Calculated properties

Within r2SCAN, La3Zn2Al (space group P4/mmm) is found to have a calculated E<sub>gap</sub> of 0.0 eV.
Within AK13, CaAl<sub>2</sub>C<sub>2</sub> (space group P-3m1) is found to have a calculated E<sub>gap</sub> of 1.5 eV.
Within DD-r²SCANH+SOC, Rb<sub>2</sub>CaBrClI<sub>2</sub> (space group Immm) is found to have a calculated E<sub>gap</sub> of 6.4 eV.
Nb<sub>3</sub>Ru (space group Fm-3m) (at 5 GPa) was studied in HSE06, where its calculated E<sub>gap</sub> equals 0.0 eV.
Within r2SCAN, TiGaSi (space group Cmcm) (at 9 GPa) is found to have a calculated E<sub>gap</sub> of 0.0 eV.
Within HSE06, Al<sub>3</sub>P<sub>2</sub>As (space group P3m1) is found to have a calculated E<sub>gap</sub> of 2.1 eV.
TaMoSe<sub>2</sub>Te<sub>2</sub> (space group P3m1) was studied in HSE06, where its calculated E<sub>gap</sub> equals 0.0 eV.
Within HSE06, CoAl<sub>7</sub> (space group P2/m) is found to have a calculated E<sub>gap</sub> of 0.0 eV.
Within HSE06, HgGa<sub>2</sub>S<sub>2</sub>Se<sub>2</sub> (space group C2) (at 3 GPa) is found to have a calculated E<sub>gap</sub> of 2.3 eV.
Ti3MoC4 (space group R-3m) was studied in optB88-vdW, where its calculated E<sub>gap</sub> equals 0.0 eV.
Experimentally, unstrained InN (zincblende, F-43m) has a band gap of 0.61 eV (direct). Within HSE06, cubic InN (+1.2% uniaxial strain along [111]) is found to have a calculated E<sub>gap</sub> of 0.4 eV.
Within optB88-vdW, Rb6ICl5 (space group P-62m) is found to have a calculated E<sub>gap</sub> of 4.1 eV.
Within HSE06, Ge2SiN4 (space group Imma) (-2.25% biaxial strain in the (001) plane, other dimensions held) is found to have a calculated E<sub>gap</sub> of 3.8 eV.
Within HSE12s, Ti<sub>3</sub>LiAl<sub>2</sub> (space group Cmmm) (on the lattice of Ti3ZnAl2) is found to have a calculated E<sub>gap</sub> of 0.0 eV.
Within v2-sregTM, CaMg<sub>5</sub>Se<sub>6</sub> (space group C2/m) (at 8 GPa) is found to have a calculated E<sub>gap</sub> of 2.7 eV.
RbMgAgTe<sub>2</sub> (space group I-4m2) (+1% uniaxial strain along [001]) was studied in DD-r²SCANH, where its calculated E<sub>gap</sub> equals 3.0 eV.
K<sub>2</sub>NaLiZn<sub>2</sub>Te<sub>4</sub> (space group C222) was studied in HSE06, where its calculated E<sub>gap</sub> equals 2.1 eV.
MgPbTi<sub>2</sub>O<sub>6</sub> (space group Pmm2) was studied in r2SCAN, where its calculated E<sub>gap</sub> equals 3.1 eV.
Within rev-vdW-DF2, L21 NbRu<sub>2</sub>Al is found to have a calculated E<sub>gap</sub> of 0.0 eV.
CaMnS<sub>2</sub>O<sub>8</sub> (space group C2/m) was studied in r²SCAN0, where its calculated E<sub>gap</sub> equals 7.4 eV.
Sr<sub>2</sub>N<sub>2</sub>Cl (space group C2/c) (-1% biaxial strain in the (001) plane) was studied in HSE06, where its calculated E<sub>gap</sub> equals 0.0 eV.
Cs<sub>2</sub>SnBrCl<sub>3</sub>I<sub>2</sub> (space group Fmm2) was studied in DSH, where its calculated E<sub>gap</sub> equals 3.9 eV.
K3RbZnAs2 (space group R3m) was studied in r2SCAN, where its calculated E<sub>gap</sub> equals 1.1 eV.
Within HSE06, TaNb2AsBi2 (space group Imm2) is found to have a calculated E<sub>gap</sub> of 0.0 eV.
When VRu (CsCl type, Pm-3m) is measured, the band gap is 0 eV (a metal, no gap). Within HSE06, VRu (space group P4/mmm) is found to have a calculated E<sub>gap</sub> of 0.0 eV.
SnGeSe4 (space group P-42c) was studied in r2SCAN, where its calculated E<sub>gap</sub> equals 0.9 eV.
Within HSE06, Bi<sub>2</sub>ScO<sub>4</sub>F (space group C2/m) (on the lattice of Bi2TlO4F) is found to have a calculated E<sub>gap</sub> of 3.5 eV.
Experimentally, unstrained CaSnO3 (R-3) has a band gap of 4.4 eV (powder, optical absorption). ilmenite-type CaSnO<sub>3</sub> (-3% uniaxial strain along [11-20], other dimensions held) was studied in HSE06, where its calculated E<sub>gap</sub> equals 5.1 eV.
Within HSE03, CuPt<sub>2</sub>Zn (space group I-4m2) is found to have a calculated E<sub>gap</sub> of 0.0 eV.
Within HSE12, CuInSn (space group P4<sub>2</sub>/mmc) is found to have a calculated E<sub>gap</sub> of 0.0 eV.
Within HSE12s, Ti8Hg (space group I4/mmm) is found to have a calculated E<sub>gap</sub> of 0.0 eV.
Within HSE06, Ga3NAs2 (space group I-4m2) is found to have a calculated E<sub>gap</sub> of 0.2 eV.